[r2SCANh] BaSiP₂ (C2/c): net spin moment = 0.00 μB/atom
[r²SCAN] Ti4Ge2N3 (Cmce): heat of formation = -1.34 eV per atom
[r²SCAN] ZnW₈Si (P4/nmm): heat of formation = 0.08 eV per atom
[HSE06] dibismuth tetroxide (BiO₂) (P2₁/c): computed smallest direct gap = 1.37 eV [observed: BiO2 (C2/c): optical gap 2.0 eV (at an unstated temperature)]